First-principles data

Calculations on Au1 Cu1 F6 (space group R-3, #148) (+4.5% shear strain between [0001] and [11-20]) with HSE (remark: doubtful) yield a theoretical Eg^dir of 0.753 eV. Calculations on Li1 Te2 V1 (space group P63/mmc, #194) with r²SCAN yield a theoretical Eg^dir of 0.478 eV. With DD-RSH-CAM, we obtain for I6 Li2 Te1 (space group P-31m, #162) a theoretical Eg^dir of 2.989 eV. With HSE06+D3(BJ), we obtain for trigonal Se (space group P3121) (+4.5% biaxial strain in the (0001) plane) a theoretical Eg^dir of 2.238 eV. Experiment gives unstrained Se (P3221) a smallest direct gap of 1.95 eV (at an unstated temperature). With HSE, we obtain for magnesium orthostannate (space group C2/m, #12) a theoretical Eg^dir of 4.600 eV. With HLE16, we obtain for Hg1 Pb2 S4 Zn1 (space group P-42m, #111) (on the lattice of ZnCd2HgS4) a theoretical Eg^dir of 2.132 eV. With HSE, we obtain for Ca1 S2 Te1 Zn2 (space group P3m1, #156) a theoretical Eg^dir of 1.376 eV. Calculations on cesium silver bismuth bromide (space group Fm-3m, #225) (+1.5% biaxial strain in the (001) plane) with M11 yield a theoretical Eg^dir of 7.846 eV. Experimentally, Cs2AgBiBr6 (Fm-3m) has a smallest direct gap of 2.5 eV (film, optical absorption). With GW (G0W0@r2SCAN), we obtain for Al4 As4 Ga1 Sb1 (space group Imm2, #44) a theoretical Eg^dir of 2.011 eV. With DFT-LDA, we obtain for Ir1 Li1 O2 (space group P-3m1, #164) a theoretical Eg^dir of 1.724 eV. With DD-r2SCANH, we obtain for Ba1 O3 Sr2 (space group Immm, #71) a theoretical Eg^dir of 4.875 eV. With r²SCAN, we obtain for chalcopyrite ZnSnAs2 (space group I-42d) a theoretical Eg^dir of 0.332 eV. Measurements on ZnSnAs2 (I-42d) find a band gap of 0.7 eV (polycrystal, thermal gap from Arrhenius slope of high-temperature conductivity). With M06, we obtain for Hf2 N3 Na1 (space group P-3m1, #164) (+1% biaxial strain in the (0001) plane) a theoretical Eg^dir of 4.473 eV. Calculations on Se4 Sn1 Zr1 (space group I-4, #82) with DD-r2SCANH yield a theoretical Eg^dir of 2.326 eV. With GW (G0W0@PBE), we obtain for chlorine azide (space group Cmc21, #36) (at 4 GPa) a theoretical Eg^dir of 4.921 eV. Calculations on Cd1 Ga4 P4 Se1 (space group R3m, #160) with r²SCAN yield a theoretical Eg^dir of 1.680 eV.